Sc3Mn3Al7Si5 (P63/mmc): calculated and measured properties

Volume. Calculations give 14.68 Å³/atom with DFT (r2SCAN). In the lab it is 15.24 Å³/atom (299 K, diffraction).